{"compound": "CaLaPd", "space_group": "I4mm", "method": "MACE-MPA-0 (machine-learned potential)", "energy of formation [eV/atom]": -0.49}
{"compound": "diplatinum silicide (Pt2Si)", "space_group": "I4/mmm, No. 139", "system": "+2.4% biaxial strain parallel to (100), zero out-of-plane strain", "method": "GGA-PBEsol", "density of states within about 0.2 eV of the Fermi level [states/eV per atom]": 0.254, "mean Fermi velocity [10⁵ m/s]": 10.56, "energy relative to the unstrained cell [meV/atom]": 24.72, "mean in-plane stress, positive in tension [GPa]": 10.13}
{"compound": "Ba2Sr2Mg4Si3Ge", "space_group": "I4mm", "method": "GGA-PBEsol", "longitudinal speed of sound in a polycrystal [km/s]": 4.608, "transverse speed of sound in a polycrystal [km/s]": 2.772, "elastic Debye temperature [K]": 306.4}
{"compound": "M-yttrium orthotantalate", "space_group": "C2/c, No. 15", "system": "uniaxial strain ε = +3% along [100]", "method": "GGA-PBEsol", "remark": "without LO-TO splitting", "top optical phonon [cm-1]": 794, "expt.": "unstrained YTaO4 (C2/c): highest zone-centre phonon = 825 cm⁻¹ (powder, Raman at room temperature)"}
{"compound": "HgMg3S4", "space_group": "P-4m2", "method": "rSCAN", "energy of formation [eV/atom]": -1.29}
{"compound": "ScSbO4", "space_group": "C2/m", "method": "r2SCANh+SOC", "calculated smallest direct gap [eV]": 4.954}
{"compound": "ScRuNiGa", "space_group": "F-43m", "system": "on the lattice of ScRuNiAl", "method": "r²SCAN", "density of states within about 0.2 eV of the Fermi level [states/eV per atom]": 0.253, "mean Fermi velocity [10⁵ m/s]": 3.922, "largest spin moment on one atom [μB]": 0.000}
{"compound": "SnCuSr", "space_group": "P63/mmc, No. 194", "system": "at the lattice parameters of SrCuGe", "method": "GGA-PBEsol", "remark": "without LO-TO splitting", "top optical phonon [cm-1]": 285}
{"compound": "K3NbSeTe3", "space_group": "R3m", "method": "GGA-PBEsol", "energy of formation [eV/atom]": -0.81}
{"compound": "InAl5Ga2N8", "space_group": "Pm, No. 6", "method": "r²SCAN", "static permittivity": 9.1}
{"compound": "MgSc2Si2", "space_group": "P4/mbm, No. 127", "method": "MACE-MPA-0 (machine-learned potential)", "lowest optical phonon at the zone centre (negative if imaginary) [cm⁻¹]": 135.1}
{"compound": "Cs2NaNbSe4", "space_group": "I-42m", "method": "r²SCAN", "volume [Å³/atom]": 35.6}
{"compound": "SrSc2Se4", "space_group": "Fd-3m", "method": "PET-OMAD-S (machine-learned potential)", "volume [Å³/atom]": 28.1}
{"compound": "GaInAu2O4", "space_group": "Pnnm, No. 58", "method": "DFT-LDA", "energy of formation [eV/atom]": -1.34}
{"compound": "ordered Sc0.5In0.5N", "space_group": "Pmmn, No. 59", "system": "uniaxial strain ε = -1% along [001]", "method": "PET-OMAD-S (machine-learned potential)", "mean lattice thermal conductivity at 300 K [W/(m K)]": 10.87, "mean lattice thermal conductivity at 300 K with a single isotope of each element [W/(m K)]": 10.88}
{"compound": "ordered Ga0.4Al0.6N", "space_group": "R3m, No. 160", "method": "r²SCAN", "volume [Å³/atom]": 10.8}